Computed values

We ran r²SCAN on Fe3Pd8 in C2/m and found that its magnetization M is 1.11 μB per atom.
We ran Ziman's formula (on r2SCAN's electron-phonon coupling, with PBEsol's spin-orbit correction) on TaNb2B2 in P4/mbm and found that its phonon-limited TCR at 300 K (r2SCAN, including any SOC correction) is 0.433 % per K.
When a Rb2LiTbCl6(111) slab in Fm-3m is calculated with r²SCAN (remark: 4f levels left out), the VBM depth below vacuum is 6.65 eV.
We ran strained cells' levels (r2SCAN, without spin-orbit coupling) on TlPt2Se3 in P-3m1 (temperature: 900, bands: hse06, carriers: holes, doping: 19) and found that its deformation potential constant for holes is 3.6 eV.
When Th2N2Te in I4/mmm is calculated with HSE06, the calculated E_gap is 2.32 eV.
When GaNbO4 in C2/m is calculated with HSE06, the formation energy is -2.44 eV atom⁻¹.
We ran r²SCAN on Hf9Cr4Fe in P63/mmc and found that its ρ_calc is 11.55 g/cm3, its energy relative to the most stable decomposition products is 54 meV atom⁻¹, its cohesion energy is 5.39 eV atom⁻¹ and its Fermi-level density of states is 0.60 per eV per atom.
When CuCdAlS3 in Cm is calculated with r²SCAN, the formation energy is -0.89 eV atom⁻¹.
When B1 CaPo is calculated with HSEsol, the volume per atom is 34.0 A^3/atom.
When SrPdIn2 in Cmcm is calculated with r²SCAN, the volume per atom is 24.7 A^3/atom.
When Ho5Pt2Te2 in Cmcm (temperature: 300) is calculated with r²SCAN, the r2SCAN four-phonon scattering fraction for heat-carrying modes at 300 K is 13 % and the phonon mean free path at which the normalized cumulative κ_L reaches 0.5 (BTE with r2SCAN, T = 300 K) is 2.2 nm.
We ran r²SCAN on a LiMg3Pb2(211) slab in Pn-3m and found that its workfunction is 3.73 eV.
We ran Meep, on r2SCAN on In in I4/mmm and found that its WGP ER (λ = 248 nm) is 12.8 dB and its optical transmission through the wire-grid polarizer (WGP) at 248 nm is 48 %.
We ran r2SCAN+U on CaV3O8 in P-1 and found that its formation energy is -2.62 eV atom⁻¹.
In the lab, Ba3Zn3(TeO6)(PO4)2 (P321) shows a volume of 14.28 Å³/atom (293 K, diffraction). We ran HSE06 on Ba3Zn3(TeO6)(PO4)2 in P321 and found that its volume per atom is 14.5 A^3/atom.
We ran Boltzmann equation in r2SCAN+U, with Ba's mass set to 87.6 on BaCu2O3 in Cmmm (temperature: 300, mass of: Ba, mass: 87.6) and found that its mean fractional linewidth ⟨Γ/ω⟩ at T = 300 K from the phonon BTE (r2SCAN+U, one element assigned a different mass) is 2.33 %, its relative coherence contribution to the lattice thermal conductivity at 300 K (BTE, r2SCAN+U, mass of one element modified) is 3.55 %, its 4ph share of the total scattering rate of heat-carrying phonons at 300 K (r2SCAN+U phonon BTE, mass substitution on one element) is 7.0 % and its Λ_50 at 300 K (phonon BTE, r2SCAN+U, mass of one element changed) is 19.0 nm.
We ran HSE06+D3 on SrPH in R3m and found that its formation energy is -0.90 eV atom⁻¹.
We ran r²SCAN on TmLu2Fe9 in R-3m and found that its photon-energy span of the hyperbolic band is 0.00 eV, its chroma √(a*² + b*²) is 3, its L* is 80, its CIELAB a* is -1, its yellowness (b*) is 3 and its minimum ħω_p over polarizations is 2.45 eV.
When InGeSe3 in R-3 is calculated with r2SCAN+rVV10, the ρ_calc is 5.52 g/cm3, the energy relative to the most stable decomposition products is -44 meV atom⁻¹ and the cohesion energy is 3.48 eV atom⁻¹.
When HfTa3C4 in Pm-3m is calculated with r²SCAN, the mean linear thermal expansion coefficient at 300 K within the full quasi-harmonic approximation (r2SCAN) is 6.4 ppm/°C and the absolute ratio of negative- to positive-Grüneisen mode contributions to thermal expansion at 300 K, calculated with r²SCAN is 0.00 %.
When CaMg5O6 in C2/m (temperature: 300) is calculated with r²SCAN, the κ_L along the highest-κ direction at 300 K (r2SCAN, BTE) is 15.32 W m-1 K-1, the isotopically pure average lattice thermal conductivity at 300 K (r2SCAN, BTE) is 14.61 W m-1 K-1, the relative weight of four-phonon processes in the scattering of heat-conducting phonons at 300 K (r2SCAN Boltzmann transport) is 8.5 %, the phonon mean free path at which the normalized cumulative κ_L reaches 0.5 (BTE with r2SCAN, T = 300 K) is 38.9 nm, the κ_lat along the a axis at 300 K from the phonon Boltzmann equation in r2SCAN is 14.54 W m-1 K-1 and the r2SCAN lattice thermal conductivity κ_L in the b direction at 300 K from the phonon Boltzmann equation is 12.99 W m-1 K-1.
When the (221) surface of Li2CuSn in F-43m is calculated with r²SCAN, the specific surface energy is 0.81 J m-2.
When olivine-type Ca2SiSe4 is calculated with strained cells' levels (r2SCAN, without spin-orbit coupling), the deformation potential constant for holes is 1.3 eV.
When Cu2ZnGeS4 (I-42m) is measured, the band gap is 2.25 eV (stannite, 300 K, direct). When stannite Cu2ZnGeS4 in I-42m is calculated with HSE06, the calculated E_gap is 1.64 eV.
When MgHfN2 in Pnma is calculated with r²SCAN, the calculated E_gap is 0.40 eV.
When the (100) surface of Ta3Sn in Pm-3n is calculated with r²SCAN, the specific surface energy is 2.26 J m-2.
We ran PBEsol, with independent particles on La2PtCu3 in Imm2 (gap: HSE06, wavelength: 193, period: 100, width: 30, height: 150) and found that its index of refraction of the film at 193 nm is 1.10 and its imaginary part of the film's refractive index at 193 nm is 1.80.
When Mg2CdS3 in Cc is calculated with r2SCAN+rVV10, the calculated E_gap is 3.07 eV.
We ran HSE06 on Sc4Cr2O9 in P-3c1 and found that its calculated min. direct gap is 4.83 eV.
When pyrite-type CdSe2 in Pa-3 is calculated with DD-r2SCANH with spin-orbit coupling, the calculated E_gap is 1.63 eV.
We ran AMSET, without screening, in r2SCAN with spin-orbit coupling on MgGeAs2 in I-42d (temperature: 900, carriers: electrons, doping: 19) and found that its AMSET-predicted Seebeck coefficient α at 900 K for 10¹⁹ cm⁻³ electron doping is -506 μV/K.
When HfTa3N4 in Pm-3m is calculated with r2SCAN, from the optical spectrum, the plasma frequency of the Drude term is 9.99 eV.